Within r2SCAN, Ti2NbAl5 (#123) is found to have a V/N of 15.9 Å^3/atom.

Within SevenNet-0 (machine-learned potential), 211 MAX phase Nb2AlC is found to have a V/N of 14.8 Å^3/atom.

zinc blende germanium carbide was studied in PBE, where its V/N equals 12.3 Å^3/atom.

Measurements on unstrained Ta (Im-3m) find a volume of 18.06 Å³/atom (diffraction). body-centered cubic tantalum (biaxially strained by +2% in the (001) plane) was studied in PBE, where its V/N equals 18.6 Å^3/atom.

When ScSe (Fm-3m) is measured, the volume is 20.09 Å³/atom (diffraction). Within PBE, rock salt scandium monoselenide is found to have a V/N of 20.5 Å^3/atom.

In experiments on Mo2N (I41/amd), the volume is 11.76 Å³/atom (diffraction). dimolybdenum nitride (#136) was studied in PBEsol, where its V/N equals 12.2 Å^3/atom.

Within MACE-MPA-0 (machine-learned potential), AlBN2 (P-4m2) is found to have a V/N of 8.1 Å^3/atom.

When AgCl (Fm-3m) is measured, the volume is 21.33 Å³/atom (diffraction). Within optB88-vdW, rock salt silver chloride (#225) is found to have a V/N of 22.0 Å^3/atom.

Cu2Al3 (P-3m1) was studied in EAM (force field), where its V/N equals 16.0 Å^3/atom.

Experiment gives BaSe (Fm-3m) at ambient pressure a volume of 35.94 Å³/atom (diffraction). rock-salt BaSe (Fm-3m) (at 1.5 GPa) was studied in PET-OMAD-S (machine-learned potential), where its V/N equals 34.1 Å^3/atom.

In the lab, TaV2 (Fd-3m) shows a volume of 15.29 Å³/atom (diffraction). Within PBEsol, C15 TaV2 is found to have a V/N of 14.6 Å^3/atom.

CuAu-ordered Ga2PAs was studied in PBEsol, where its V/N equals 21.4 Å^3/atom.

Within PET-OMat-S (machine-learned potential), ZrWC (#156) is found to have a V/N of 14.5 Å^3/atom.

cadmium diarsenide (#98) (at 0.5 gigapascals) was studied in PBE, where its V/N equals 26.2 Å^3/atom.

NaO4Re (I41/a) was studied in PET-OMAD-S (machine-learned potential), where its V/N equals 14.0 Å^3/atom.

Within MACE-MPA-0+D3(BJ) (machine-learned potential), YAlN2 (P3m1) is found to have a V/N of 14.1 Å^3/atom.

Experiment gives unstrained BP (F-43m) a volume of 11.77 Å³/atom (diffraction). zinc-blende BP (F-43m) (-1.5% biaxial strain in the (111) plane) was studied in PBEsol+D3(BJ), where its V/N equals 11.0 Å^3/atom.

Within EAM (force field), TiWAl6 (P4/mmm) (remark: doubtful: it relaxed to a cell whose proportions differ from the given one's by over 8%) is found to have a V/N of 16.8 Å^3/atom.

When unstrained ZnS (F-43m) is measured, the volume is 19.84 Å³/atom (diffraction). Within Stillinger-Weber (force field), zinc-blende ZnS (F-43m) (-1% biaxial strain in the (001) plane) is found to have a V/N of 19.6 Å^3/atom.

Experimentally, NiSi2 (Fm-3m) at ambient pressure has a volume of 13.17 Å³/atom (diffraction). Within CHGNet 0.3.0 (machine-learned potential), nickel disilicide (#225) (at 15 gigapascals) is found to have a V/N of 12.2 Å^3/atom.

When unstrained PtGa2 (Fm-3m) is measured, the volume is 17.21 Å³/atom (diffraction). Within PBE, fluorite-type PtGa2 (biaxially strained by +2% in the (110) plane) is found to have a V/N of 18.3 Å^3/atom.

Within PBEsol, GaBP2 (#115) (at 1.5 gigapascals) is found to have a V/N of 15.3 Å^3/atom.

When unstrained Na2Te (Fm-3m) is measured, the volume is 32.60 Å³/atom (diffraction). Within PET-OMat-S (machine-learned potential), sodium telluride (#225) (uniaxial strain ∥ [001]: -1%) is found to have a V/N of 32.8 Å^3/atom.

La3YN (#221) was studied in r2SCAN, where its V/N equals 28.8 Å^3/atom.

Within r2SCAN, half-Heusler ScPdSb (#216) is found to have a V/N of 21.3 Å^3/atom.

RuRh2Al3 (#164) was studied in PET-OMAD-S (machine-learned potential), where its V/N equals 13.1 Å^3/atom.

half-Heusler ScPtSb (#216) was studied in PBEsol, where its V/N equals 21.0 Å^3/atom.

As measured, unstrained Y2C (R-3m) has a volume of 22.71 Å³/atom (diffraction). Y2C (R-3m) (+4.5% biaxial strain in the (0001) plane) was studied in PET-OMat-S (machine-learned potential), where its V/N equals 24.4 Å^3/atom.

Within r2SCAN, CaAl2C2 (#164) is found to have a V/N of 13.0 Å^3/atom.

Within MACE-MPA-0 (machine-learned potential), NbRuNiAl (#99) is found to have a V/N of 14.3 Å^3/atom.

When TaAl3 (I4/mmm) is measured, the volume is 15.75 Å³/atom (293 K, diffraction). Within PBEsol, D022 tantalum trialuminide is found to have a V/N of 15.6 Å^3/atom.

Experiment gives PtBi (P63/mmc) a volume of 22.13 Å³/atom (diffraction). Within PBEsol, NiAs-type platinum monobismuthide (#194) is found to have a V/N of 22.6 Å^3/atom.